titanium monoaluminide in Pnma, no. 62
functional: SevenNet-0 (machine-learned potential)
E_f: -0.38 eV per atom
expt.: TiAl (P4/mmm): formation enthalpy = -75.32 kJ/mol

MgCuO2 in R3m, no. 160
functional: MACE-MPA-0 (machine-learned potential)
remark: without LO-TO splitting
maximum zone-center phonon frequency (no LO-TO splitting): 530 1/cm

LaBi2O4Cl in P4/mmm, no. 123
functional: DFT-PBEsol
remark: without LO-TO splitting
maximum zone-center phonon frequency (no LO-TO splitting): 507 1/cm

LiI in Fm-3m
functional: DFT (LDA)
νH: 0.229
longitudinal acoustic velocity (polycrystalline average): 3.276 km/s
transverse sound velocity vt of the polycrystalline aggregate: 1.942 km/s
elastic-constant Debye temperature TD: 220.7 K
expt.: Poisson's ratio = 0.264 (single crystal, 300 K), longitudinal speed of sound = 2.846 km/s (isotropic speed), transverse speed of sound = 1.608 km/s (isotropic speed), Debye temperature = 200 K (from the low-temperature heat capacity)

AlRh in R-3m, no. 166
functional: PET-OMAD-S (machine-learned potential)
average volume per atom: 13.1 Å^3/atom

zinc monoxide, +1.5% biaxial strain in the (0001) plane
functional: DFT-r2SCAN
average volume per atom: 11.9 Å^3/atom
expt.: unstrained ZnO (P63mc): volume = 11.90 Å³/atom (293 K, diffraction)

AlSb in F-43m, -3% uniaxial strain along [110]
functional: DFT-PBEsol
longitudinal acoustic velocity (polycrystalline average): 4.733 km/s
transverse sound velocity vt of the polycrystalline aggregate: 2.602 km/s
elastic-constant Debye temperature TD: 282.0 K
expt.: unstrained AlSb (F-43m): longitudinal speed of sound = 4.91 km/s, transverse speed of sound = 2.84 km/s, Debye temperature = 292 K

titanium(II) bromide in Fm-3m, no. 225
functional: DFT-PBE
average volume per atom: 24.7 Å^3/atom

TiMoN in P3m1, no. 156, on the lattice of TiMoC
functional: PW91
electronic density of states near the Fermi level (within about 0.2 eV): 0.442 states/eV per atom
average vF: 4.761 10⁵ m/s

α-Ti in P63/mmc, -1.5% biaxial strain in the (0001) plane
functional: DFT-PBEsol
ρλ perpendicular to the c-axis: 13.16 10⁻¹⁶ Ω m²
c-axis resistivity scaling figure of merit (ρ0λ): 9.501 10⁻¹⁶ Ω m²
E_strain: 4.985 meV/atom
mean in-plane stress (negative in compression): -3.201 GPa

ordered Sn0.5Ge0.5 in P-3m1, no. 164
functional: DFT-PBEsol
average volume per atom: 28.6 Å^3/atom

In3Sn in I4/mmm, no. 139
functional: PBE+D3(BJ)
remark: doubtful: the cell and its end members may not have kept one structure
mixing energy relative to In and Sn in the I4/mmm structure: 1.671 meV/atom

YGa2 in P6/mmm
functional: PET-OMAD-S (machine-learned potential)
average volume per atom: 20.2 Å^3/atom
expt.: volume = 21.05 Å³/atom (diffraction)

dicopper oxide in Pn-3m, no. 224, +1% biaxial strain in the (001) plane
functional: DFT-PBEsol
lowest ω_opt(Γ) (< 0 if imaginary): 64.12 1/cm

KHgAs in P63/mmc, no. 194
functional: PET-OMAD-S (machine-learned potential)
remark: without LO-TO splitting
maximum zone-center phonon frequency (no LO-TO splitting): 167 1/cm

B1 lead monotelluride
functional: LAK
average volume per atom: 37.5 Å^3/atom
expt.: volume = 33.73 Å³/atom (diffraction)

CsCl-type RuSi in Pm-3m
functional: DFT-PBEsol
average volume per atom: 12.3 Å^3/atom

ordered InP0.75As0.25 in I-42m, no. 121
functional: GFN1-xTB (tight binding)
lowest ω_opt(Γ) (< 0 if imaginary): 44.12 1/cm

TiW2N3 in P-6m2, no. 187
functional: DFT-r2SCAN
E_f: -0.82 eV per atom

AlB2-type ZrB2 in P6/mmm, -2.4% biaxial strain in the (11-20) plane, other dimensions held
functional: PET-OMat-S (machine-learned potential)
E_strain: 23.69 meV/atom
mean in-plane stress (negative in compression): -16.27 GPa

zinc-blende InP in F-43m, -0.75% uniaxial strain along [001]
functional: PBE0@PBE
calculated lowest direct band-gap energy E_dir: 1.964 eV
expt.: unstrained InP (cubic (-43m), F-43m): band gap = 1.35 eV

columbium
functional: DFT-PBE
electronic density of states near the Fermi level (within about 0.4 eV): 1.320 states/eV per atom

Al4AsP3 in P-43m
functional: GFN1-xTB (tight binding)
average volume per atom: 21.4 Å^3/atom

rock-salt LaSe in Fm-3m
functional: DFT-PBE
average volume per atom: 28.8 Å^3/atom
expt.: volume = 27.82 Å³/atom (diffraction)